First-principles data

* monoclinic TiSnS4 (010) surface in P21/c, 9.2 Å film: GGA-PBEsol theoretical E_g 0.3 eV
* hexagonal Ti3Ir2Zn3 in P-62m: MACE-MPA-0 (machine-learned potential) cell volume per atom 16 A^3/atom
* orthorhombic MoIr2Rh in Cmcm, Mn_Rh, 1 in 8: r²SCAN density of electronic states g(E) within roughly 0.4 eV on either side of the Fermi level 0.625 states/eV per atom
* MoIr in P4/mmm, (110) surface, 9.7 Å film: r²SCAN specific surface energy 3.4 J m⁻²
* trigonal ordered Na0.5Li1.5CO3 in P-3m1: GGA-PBEsol mean electronic dielectric constant ε_∞ 2.442, static refractive index n(0) averaged over directions 1.563, birefringence Δn (n_e − n_o) -0.172
* tetragonal ordered Cd0.25Hg0.75Se in I-42m, Cl_Se, 1 in 16: HSE theoretical energy separation between the highest filled and lowest empty states 0.000 eV, theoretical largest gap near E_F 0.226 eV
* tetragonal MgIrGe in P4/nmm: GGA-PBEsol density of electronic states g(E) within roughly 0.2 eV on either side of the Fermi level 0.406 states/eV per atom
* HfTiSb in P4/nmm: v2-sregTM density of electronic states g(E) within roughly 0.4 eV on either side of the Fermi level 0.646 states/eV per atom
* Cu3Au-type TiPt3, Co_Ti, 1 in 8: GGA-PBEsol (remark: doubtful) density of electronic states g(E) within roughly 0.4 eV on either side of the Fermi level 0.584 states/eV per atom
* orthorhombic CaPtPb2O6 in Cmmm, Ca_Pb×, 30-atom cell, from the pure elements: HSE (remark: doubtful: it includes the strain energy of another functional's geometry) energy of formation -2.8 eV
* Mo2SSe2Te in Cm: rVV10 lowest q = 0 optical phonon frequency ν_opt (minus sign if imaginary) 96.68 cm-1
* monoclinic MoRu (100) surface in C2, 7.0 Å film: GGA-PBEsol work function Φ 4.3 eV
* orthorhombic ordered Mg0.75Zn0.25Se0.75Te0.25 in Pmm2: LMBJ theoretical E_g 2.8 eV
* Zr5Pb3As in P63/mcm, neutral Pb vacancy, 36-atom cell, from the pure elements: GGA-PBEsol energy of formation 3.5 eV
* monoclinic ordered PtTe0.75Se1.25 in Pm: GGA-PBEsol mass per unit volume 10.00 g/cm³, average nearest-neighbor distance ⟨d_NN⟩ 2.565 Å, a-axis lattice constant 5.001 Å, b lattice parameter 3.890 Å, cell length c 13.29 Å, cell angle beta (conventional cell) 91.08 degrees
* YSeO3F in P21/m: HSE avg. distance from Y to its 7 NNs 2.292 Å
* orthorhombic ordered LaPd2Ga0.5Al1.5 in C222, K_La, 1 in 6: r²SCAN (remark: doubtful: the cells may differ in a second way, such as a distortion that only some of them made, so their differences needn't come from the stated change) density of electronic states g(E) within roughly 0.4 eV on either side of the Fermi level 0.594 states/eV per atom
* SrPdPt2O6 in Cmmm, Cu substituting for Pd, 1 in 4: HSE theoretical largest gap near E_F 1.580 eV, theoretical energy separation between the highest filled and lowest empty states 1.580 eV, net spin magnetisation per cell 1 Bohr magnetons, maximum site-projected spin moment 0.687 Bohr magnetons
* tetragonal Y3Au2Al in P4/mmm: r²SCAN density of electronic states g(E) within roughly 0.4 eV on either side of the Fermi level 0.523 states/eV per atom, G_H 35.57 GPa, VRH-averaged elastic modulus E 93.27 GPa, elastic constant C11 119.5 GPa, elastic constant C12 62.28 GPa, elastic constant C13 65.11 GPa
* tetragonal BaLa2O2 (101) surface in I4/mmm, 8.1 Å film: r²SCAN specific surface energy 0.6 J m⁻²
* tetragonal V8Ir in I4/mmm: PET-OMAD-S (machine-learned potential) cell volume per atom 13 A^3/atom
* cubic TiSe2 (001) surface in Fd-3m, 7.5 Å film: HSE theoretical E_g 0.5 eV [experimental value: bulk TiSe2 (P-3m1): band gap = 0.07 eV]
* tetragonal Zr4Ta4Rh in I4/mmm: HSE formation energy 0.1 eV/atom
* TiAgAl2 in P4mm, (110) surface, 6.3 Å film: HSE theoretical E_g 0.0 eV
* tetragonal La8SiSb5Bi2 in I-42d, far pair: GGA-PBEsol density of electronic states g(E) within roughly 0.4 eV on either side of the Fermi level 0.502 states/eV per atom, energy of the pair relative to the two isolated defects -0.001 eV
* orthorhombic Zr2Zn3In3 in Pmmm, Hf_Zr, 1 in 8: DFT-LDA (remark: doubtful: it includes the strain energy of another functional's geometry) substitution energy 0.5 eV
* monoclinic LiBa2ReN4 in P21/m, W_Re, 25% W: WC net spin magnetisation per cell 1 Bohr magnetons, maximum site-projected spin moment 0.356 Bohr magnetons
* rhombohedral Ga4Al2N5P in R3, As_N (site 3 of 3), 1 in 10: r²SCAN+rVV10 (remark: doubtful: it includes the strain energy of another functional's geometry) substitution energy 2.8 eV
* cubic SnF3 (001) surface in Fm-3m, 13.0 Å film: SevenNet-0 (machine-learned potential) specific surface energy 0.2 J m⁻²
* trigonal Y3IrRhPtZn3 in P3: r²SCAN a-axis lattice constant 7.180 Å, cell length c 3.844 Å
* ZnWO4 in P21/c, (010) surface, 7.0 Å film: r²SCAN+SOC specific surface energy 0.7 J m⁻²
* HfTaSe2Te2 in Cm, sheet, 1 layer: rVV10 formation energy -0.6 eV/atom